We ran DFT-PBE on Ti2PbSrO6 (#123) (under biaxial strain of -1% in the (001) plane) and found that its total energy per atom referenced to zero strain is 2.846 meV atom⁻¹ and its mean in-plane stress σ∥ (positive = tensile) is -3.463 GPa.

We ran DFT (LDA) on TaNbSi2 (#123) (remark: without LO-TO splitting) and found that its highest phonon wavenumber at q = 0 (without LO–TO splitting) is 392 1/cm.

Experiment gives unstrained WS2 (3R, R3m) an electronic permittivity of 6.8 (along c, from reflectance at 0.83 um, at liquid-nitrogen temperature). We ran PBE+D3(BJ) on WS2 (#194) (under biaxial strain of -2% in the (0001) plane) and found that its frequency of the lowest Γ-point optical mode (negative values denote imaginary frequencies) is 30.69 1/cm and its average electronic part of the relative permittivity is 11.55.

We ran DFT-PBE on HfTiO4 (Cm) (remark: doubtful) and found that its mh* (harmonic average over directions) is 4.309 m0.

We ran MACE-MPA-0 (machine-learned potential) on Mn3Fe3Zr2N2 (P-4m2) and found that its compression modulus is 147 GPa.

When Fe2CoNi (P2/m) (+2% uniaxial strain along [010]) is calculated with DFT (LDA), the average DOS within approximately ±0.2 eV of the Fermi level is 0.932 states/eV per atom, the average band velocity magnitude at EF is 2.840 10⁵ m/s, the degree of spin polarisation around EF is -66.32 % and the maximum atom-resolved spin moment is 2.675 Bohr magnetons.

When Zn6CdMgS8 (#111) is calculated with DFT-PBE, the elastic-constant Debye temperature TD is 326.1 K.

As measured, unstrained BAs (F-43m) has a refractive index of 3.29 (at 657 nm, Fabry-Perot interference). When BAs (#216) (keeping the BP lattice) is calculated with DFT-r2SCAN, the average electronic part of the relative permittivity is 8.889, the n∞ (orientational average) is 2.981 and the optical birefringence (extraordinary minus ordinary) is 0.000.

Measurements on unstrained Ag2O (Pn-3m) find a volume of 17.50 Å³/atom (diffraction). When cubic Ag2O (#224) (uniaxial [110] strain of +1.6%) is calculated with PET-OMat-S (machine-learned potential), the mean atomic volume is 19 Å^3/atom.

We ran MACE-MPA-0 (machine-learned potential) on CdPbS2 (#123) and found that its elastic stiffness constant C44 is 19.72 GPa, its Poisson's ratio νH in the Hill approximation is 0.297, its longitudinal acoustic velocity (polycrystalline average) is 3.648 km/s, its shear sound speed (polycrystalline) is 1.959 km/s and its elastic-constant Debye temperature TD is 225.6 K.

Experimentally, K2SiF6 (Fm-3m) has a volume of 14.99 Å³/atom (diffraction). We ran DFT-PBEsol on hieratite (K2SiF6) and found that its mean atomic volume is 15 Å^3/atom.

We ran SevenNet-0 (machine-learned potential) on a nanosheet of TaS2 (under an in-plane biaxial strain of +2%) (remark: without LO-TO splitting) and found that its highest phonon wavenumber at q = 0 (without LO–TO splitting) is 338 1/cm.